Computed values

| crystal | space group | theory | cell volume per atom [Å³ per atom] | experiment |
|---|---|---|---|---|
| MnZrCl4 | P3m1 | r2SCAN+U+rVV10 | 21.9 | - |
| MgRu2O8 | P1 | r2SCAN+rVV10 | 16.2 | - |
| CsRu(CN)3 | Fm-3m | r2SCAN+rVV10 | 17.4 | - |
| LiSi11B6 | P-1 | DFT-r2SCAN | 15.3 | - |
| AgCd4P11 | F-43m | DFT-r2SCAN | 22.3 | - |
| La3ThSi8 | P-4m2 | DFT-r2SCAN | 21.4 | - |
| TiV4MoSi2 | P-4m2 | DFT-r2SCAN | 13.5 | - |
| Ba3Ni2 | P-6m2 | DFT-r2SCAN | 38.5 | - |
| MnPtBe | I4mm | DFT-r2SCAN | 12.8 | - |
| BeCN2 | Cmc21 | DFT-HSE06 | 7.5 | - |
| LaTiSbO6 | P6322 | r2SCAN+U | 13.7 | - |
| AgAuInGaTe4 | I-4 | HSE06+D3 | 30.4 | - |
| 3C-carborundum | - | DFT-HSE06 | 10.3 | volume = 10.35 Å³/atom (diffraction) |
| LiInSb4 | Pnma | DFT-r2SCAN | 31.8 | - |
| CsFe4Se4 | Amm2 | DFT-r2SCAN | 26.9 | - |
| AlSb(BO3)2 | R-3 | rev-vdW-DF2 | 10.0 | - |
| tungstic oxide | I41md | r2SCAN+U | 17.1 | WO3 (P21/c): volume = 13.24 Å³/atom (diffraction) |
| CuNb2O6 | I222 | DFT-r2SCAN | 11.9 | CuNb2O6 (Pbcn): volume = 11.26 Å³/atom (diffraction) |
| Pd6ThO8 | Fm-3m | DFT-r2SCAN | 15.3 | - |
| AlBPN | R3m | DFT-r2SCAN | 11.5 | - |
| LiAlC | F-43m | DFT-r2SCAN | 9.8 | - |
| MoOs6 | P63/m | DFT-r2SCAN | 14.2 | - |
| Ba2SrPd2 | R-3 | DFT-r2SCAN | 34.3 | - |
| Sc6OsTe2 | P-62m | r2SCAN+rVV10 | 22.0 | volume = 21.63 Å³/atom (diffraction) |